Calculated properties

With DFT-HSE06, we obtain for tetragonal Ti2Te in I4/mmm, #139 an energy of formation of -0.47 eV/atom.
Calculations on monoclinic CdHgBi2As2 in Pm, #6 with PET-OMat-S (machine-learned potential) (remark: without LO-TO splitting) yield a top optical phonon of 160 cm-1.
With HSEsol+SOC, we obtain for tetragonal BaAuZnGe2 in I4mm, #107 a density of states within about 0.2 eV of the Fermi level of 0.288 states/eV per atom.
Calculations on tetragonal ZrTi3N4 in I4/mmm, #139 with DFT-PBEsol yield a resistivity from phonons at 300 K (in the basal plane) of 18.56 μΩ cm, a resistivity from phonons at 300 K (along c) of 17.23 μΩ cm, an electron-phonon coupling constant λ of 0.771 and an electrons' mean free path at 300 K of 3.646 nm.
With DD-RSH-CAM, we obtain for BaTe in P63/mmc a calculated band gap of 2.36 eV.
Calculations on trigonal SrIrO6I in P312, #149 with BLYP yield a bulk modulus of 73 GPa.
With DFT (LDA), we obtain for rhombohedral Sn2STe in R-3m, #166 (external pressure of 2 GPa) a volume of 25.7 Å³/atom.
Calculations on orthorhombic Ag5Li in Pmmm, #47 with AM05 yield a density of states within about 0.2 eV of the Fermi level of 0.270 states/eV per atom.
Calculations on trigonal BiSc3In2N6 in P3m1, #156 with PET-OMat-S (machine-learned potential) yield an energy of formation of -0.72 eV/atom.
With r2SCAN+D3(BJ), we obtain for tetragonal C2HgN2 in I-42d, #122 (remark: without LO-TO splitting) a top optical phonon of 2266 cm-1. When it is measured, the highest zone-centre phonon is 2194 cm⁻¹ (infrared spectroscopy).
With DFT-r2SCAN, we obtain for Ga4BAs5 in I-4m2 (remark: without LO-TO splitting) a top optical phonon of 576 cm-1.
Calculations on tetragonal CuAlSnS4 in I-4, #82 with LAK yield a calculated smallest direct gap of 1.668 eV.